Compound; Symmetry; Functional; Result; experimental value
RbCdBr3 (rubidium cadmium bromide); Pnma, orthorhombic; HSE06 hybrid DFT; "computed minimum direct energy gap 4.16 eV; computed band gap in the presence of spin-orbit coupling 3.99 eV"; -
LuO2H; R-3m; r²SCAN+U, at the ground state's structure; predicted Ce³⁺ 5d level position below the host CBM 0.41 eV; -
KMgBi; P4/nmm, tetragonal; QSGW with the vertex; "fundamental gap from vertex-corrected quasiparticle self-consistent GW 1.32 eV; minimum direct band gap from QSGW with vertex corrections 1.32 eV"; band gap = 0.02 eV (single crystal, 5.2 K, scanning tunnelling spectroscopy)
Hf10In3Sb3; P-62m; r2SCAN meta-GGA; bulk modulus K 120 GPa; -